Computed values

AgLiS in F-43m was studied in HSEsol, where its bulk modulus B_0 equals 60 GPa.
In experiments on AgGaSe2 (I-42d), the highest zone-centre phonon is 252.1 cm⁻¹ (polarised infrared spectroscopy). Within r2SCAN, silver gallium selenide in P-4m2 (remark: without LO-TO splitting) is found to have a maximum zone-center phonon frequency (no LO-TO splitting) of 270 cm-1.